Calculated properties

At the HISS level, tetragonal ZnPd5Al4 [P4/mmm, #123] shows a DOS within ~0.2 eV of EF of 0.252 states/eV per atom.

According to HSEsol, IrB [Pnma] has an average volume per atom of 10.9 Å³ per atom.

At the DFT (PBEsol) level, orthorhombic TaNb2Mn [Immm, #71] shows a formation energy per atom of -0.06 eV/atom.

At the DFT (PBEsol) level, tetragonal Tl2YbCl4 [I4/mmm, #139] (in the unit cell of Cs2YbCl4) (remark: without LO-TO splitting) shows a top zone-centre optical mode of 243 1/cm.

At the DFT (r2SCAN) level, rhombohedral NaPCO [R-3, #148] shows a wavenumber of the lowest-lying optical phonon at the Brillouin zone centre (negative if imaginary) of 53.39 1/cm, an orientationally averaged electronic relative permittivity εr,∞ of 2.783, a directionally averaged long-wavelength refractive index of 1.668 and a birefringence (ne − no) of -0.004.

At the r2SCAN+D3(BJ) level, monoclinic Al2Se5 [C2/m, #12] (uniaxial ε_[010] = -3%, ε⊥ = 0) (remark: without LO-TO splitting) shows a top zone-centre optical mode of 466 1/cm.

At the hybrid DFT (HSE06) level, rhombohedral Mg2Pb3S3Se2 [R-3m, #166] (+1% (10-10) biaxial strain) shows a calculated band gap of 0.96 eV.

At the rVV10 level, rhombohedral Sb4Se3 [R-3m, #166] (external pressure of 3 GPa) shows a wavenumber of the lowest-lying optical phonon at the Brillouin zone centre (negative if imaginary) of 39.18 1/cm.

According to DFT (r2SCAN), rhombohedral MoNi2Si3 [R3m, #160] has a unit-cell parameter a of 3.745 Å, a cell parameter along the c axis of 20.18 Å, a calculated density of 6.047 g cm⁻³, a nearest-neighbor distance averaged over all atoms of 2.320 Å and a mean separation ⟨d⟩ between molybdenum and its 10 closest neighbors of 2.622 Å.

According to B1WC, rhombohedral ordered YSc0.5Ga0.5N2 [R3m, #160] has a calculated band gap of 1.54 eV.

At the r2SCAN+D3(BJ) level, rhombohedral H4GeNCl3 [R3, #146] (external pressure of 1 GPa) shows an average volume per atom of 16.7 Å³ per atom.

According to DFT (PBEsol), tetragonal Ti2NbIr [P4_2/mmc, #131] has a C33 of 353.9 GPa, a C44 of 57.85 GPa, a VRH Poisson's ratio of 0.351, a longitudinal sound velocity vl (polycrystalline) of 5.373 km/s, an isotropic aggregate VS of 2.572 km/s and a Debye characteristic temperature from elastic data of 343.7 K.

According to rigid-ion Morse (force field), CaTiSiO5 [C2/c] has an average volume per atom of 11.7 Å³ per atom. When it is measured, the volume is 11.43 Å³/atom (diffraction).

According to PET-OMAD-S (machine-learned potential), monoclinic Sc2InN3 [P2_1/m, #11] has a shear modulus (VRH average) of 116.3 GPa, a VRH Young's modulus of 289.6 GPa, a VRH Poisson's ratio of 0.245, a longitudinal sound velocity vl (polycrystalline) of 7.653 km/s, an isotropic aggregate VS of 4.445 km/s and a Debye characteristic temperature from elastic data of 648.6 K.

At the DFT (PBEsol) level, monoclinic HgIn2TeSe3 [Cm, #8] shows an isotropic aggregate VS of 1.553 km/s and a Debye characteristic temperature from elastic data of 166.2 K.

According to MACE-MPA-0 (machine-learned potential), Cd4SnTe5 [R-3m] has a shear modulus (VRH average) of 17.65 GPa, a VRH Young's modulus of 46.60 GPa, a C11 of 66.34 GPa, a C12 of 31.63 GPa, a C13 of 32.05 GPa and a C33 of 64.46 GPa.

According to SCAN, YTiAg4 [Cmmm] (on the lattice of YScAg4) has a DOS within ~0.2 eV of EF of 0.383 states/eV per atom, a spin polarisation of the electronic states near the Fermi level of 1.29 % and a highest spin moment of any atom of 1.010 μB.

According to MN15, tetragonal GeSe2 (germanium diselenide) [I-42d, #122] (-1.5% (110) biaxial strain) has a calculated smallest direct gap of 4.153 eV. When unstrained GeSe2 (P21/c) is measured, the band gap is 2.5 eV (crystalline).

At the DFT (r2SCAN) level, hexagonal Nb4ZnGaC2 [P-6m2, #187] shows a DOS within ~0.2 eV of EF of 0.392 states/eV per atom.

At the TPSS level, orthorhombic Sc3Bi2S [Immm, #71] (remark: doubtful: it includes the strain energy of another functional's geometry) shows a formation energy per atom of -1.05 eV/atom.

At the DFT (r2SCAN) level, wolframite-type gallium tantalate shows a wavenumber of the lowest-lying optical phonon at the Brillouin zone centre (negative if imaginary) of 116.0 1/cm, an orientationally averaged electronic relative permittivity εr,∞ of 4.624 and a directionally averaged long-wavelength refractive index of 2.150.

At the hybrid DFT (HSE06) level, orthorhombic NbPt2Cu [Pmmm, #47] (remark: without LO-TO splitting) shows a top zone-centre optical mode of 223 1/cm.

At the RS-DDH level, orthorhombic Ba2MgBi2 [Cmc2_1, #36] shows a calculated band gap of 0.89 eV.

At the DFT (r2SCAN) level, monoclinic Rb2YSbTe4 [P2/m, #10] shows a unit-cell parameter a of 7.878 Å, a unit cell dimension b of 4.520 Å, a cell parameter along the c axis of 8.870 Å, a calculated density of 4.903 g cm⁻³, a nearest-neighbor distance averaged over all atoms of 3.246 Å and a lattice angle β of the conventional cell of 107.0 deg.